r²SCAN+D3(BJ) run on AlB7P8 (space group #42) finished: volume = 17.0 Å³/atom
r2SCAN run on Pt2GeSi (space group #26), +1.5% isotropic strain within the (001) plane finished: volume = 16.0 Å³/atom
PET-OMAD-S (machine-learned potential) run on B3NP2 (space group #44), +1% isotropic strain within the (100) plane finished: volume = 9.7 Å³/atom
PBEsol+D3(BJ) run on CuInC2O6 (space group #148) finished: volume = 10.2 Å³/atom
PBE run on YSc2N3 (space group P-3m1), -2.4% biaxial strain in the (0001) plane finished: volume = 12.1 Å³/atom
PBEsol run on CuAlCr2S6 (space group #146) finished: volume = 16.5 Å³/atom
optB88-vdW run on ZnMnTe2 (space group #47), +0.75% isotropic strain within the (010) plane finished: volume = 24.1 Å³/atom
LDA run on Pt3Ag (space group #221) finished: volume = 15.0 Å³/atom [observed: volume = 14.83 Å³/atom (diffraction)]
PBE run on HfZr3O8 (space group #38), +1.5% strain applied along the [010] axis finished: volume = 11.5 Å³/atom
rVV10 run on Sn6C5Ge (space group P3m1) finished: volume = 18.7 Å³/atom
rev-vdW-DF2 run on Sn4Si4C5Ge3 (space group P3m1), at 1.5 GPa finished: volume = 17.0 Å³/atom
LDA run on NbCu (space group #187) finished: volume = 14.4 Å³/atom